Simulation summary

wurtzite ZnTe (P6_3mc, no. 186) by WC -> calculated band gap 1.23 eV; vs experiment: ZnTe (P63mc): band gap = 2.3 eV (nanostructure, micro-photoluminescence of single nanowires at room temperature)
Ba2PbSe4 (I4/mmm) by LDA -> calculated band gap 0.00 eV
monoclinic ferrocene (C10H10Fe) by PBEsol -> calculated band gap 2.62 eV
Se2S (P2_1, no. 4), -3.6% equibiaxial strain in (001) by DD-PBE0 -> calculated band gap 2.31 eV
β-SnS (Cmcm, no. 63), uniaxial strain ∥ [010]: -1.6% by vdW-DF-cx -> calculated band gap 0.24 eV; vs experiment: unstrained SnS (orthorhombic, Pnma): band gap = 1.09 eV (300 K)
MoCr2Ge (Ama2) by PBEsol -> calculated band gap 0.00 eV
CuSrO6I (P312, no. 149) by PBEsol+DMFT -> calculated band gap 2.51 eV
CdSnPbSe3 (Imm2, no. 44), fixed PbSnZnSe3 cell by LDA -> calculated band gap 0.00 eV
GaRhLi2 (F-43m, no. 216), -1.2% equibiaxial strain in (001) by rev-vdW-DF2 -> calculated band gap 0.00 eV
LuYSrF8 (C2/c, no. 15) by r²SCANh -> calculated band gap 8.84 eV
Zn4NbTi (F-43m, no. 216), -4.5% equibiaxial strain in (001) by LDA -> calculated band gap 0.00 eV
Ni5Ru (Amm2, no. 38), +1.2% equibiaxial strain in (010) by r²SCAN -> calculated band gap 0.00 eV
PbCsBr3 (P4/mbm, no. 127) by HSE06 -> calculated band gap 2.52 eV
Si5S6 (C2/m), -0.8% uniaxial strain along [100] by r²SCAN -> calculated band gap 0.00 eV
InPd6Ge (Fmmm, no. 69) by PBEsol -> calculated band gap 0.00 eV
ordered CuInTe1.5S0.5 (C2, no. 5), uniaxial strain ∥ [001]: +0.8% by HSE06 -> calculated band gap 1.02 eV